DFT results

compound  symmetry  method  cell volume per atom [Å³/atom]  measured
Li₃CoCO₇P  No. 11  r²SCAN+U  10.0  -
YScW4  F-43m  DFT-r2SCAN  19.2  -
Pd₆Ca₂BSb  No. 166  DFT-r2SCAN  18.7  -
TiO  Pm  r²SCAN+U  10.6  TiO (Fm-3m): volume 9.11 Å³/atom (diffraction)